rhombohedral Al4C3 (R-3m) (+2.25% shear strain between [0001] and [11-20]) was studied in PBEsol, where its computed smallest direct gap equals 1.915 eV.

CSi5 (R32) (-0.5% biaxial strain in the (0001) plane) was studied in PBEsol0, where its computed smallest direct gap equals 2.220 eV.

When CdS (hexagonal, P63mc) at ambient pressure is measured, the band gap is 2.42 eV. Within PBEsol+D3(BJ), cadmium sulfide (CdS) (R3m) (at 6 GPa) is found to have a computed smallest direct gap of 1.425 eV.

Within HSE06, ordered MgSe0.125Te0.875 (Pmm2) (+4.5% uniaxial strain along [010], other dimensions held) is found to have a computed smallest direct gap of 2.772 eV, a hole mass (harmonic mean over directions) of 0.481 m_e, an energy relative to the unstrained cell of 11.97 meV/atom and a uniaxial stress, positive in tension of 2.536 GPa.

In experiments on unstrained Sr3SiO (Pnma), the band gap is 0.84 eV (powder, diffuse reflectance). Sr3SiO (Pnma) (+6.75% shear strain between [010] and [001]) was studied in PBEsol, where its computed smallest direct gap equals 0.246 eV.

C8H12S4 (P-1) was studied in DD-RSH-CAM, where its computed smallest direct gap equals 4.505 eV.

Within HSE06+D3, C10H8N2 (P21/c) (at 4.5 GPa) is found to have a computed smallest direct gap of 3.812 eV and a hole mass (harmonic mean over directions) of 2.204 m_e.

Mg2SnSi2O8 (C2/m) (on the lattice of Mg2SnGe2O8) was studied in GW (G₀W₀@r2SCAN), where its computed smallest direct gap equals 5.956 eV.

Ge2STe (Amm2) was studied in rev-vdW-DF2 (remark: doubtful: the gap is so narrow that the bands may be crossed or inverted), where its computed smallest direct gap equals 0.430 eV.

In experiments on unstrained CdTe (F-43m), the band gap is 1.5 eV (bulk). Within WC, cinnabar cadmium telluride (+3.6% shear strain between [11-20] and [0001]) (remark: doubtful: the gap is so narrow that the bands may be crossed or inverted) is found to have a computed smallest direct gap of 0.134 eV.

NaAg2AlF6 (Fm-3m) (at 6 GPa) was studied in HSE06, where its computed smallest direct gap equals 4.808 eV.

Ba2Cd4Si3GeO14 (Pm) was studied in HSE06, where its computed smallest direct gap equals 4.215 eV.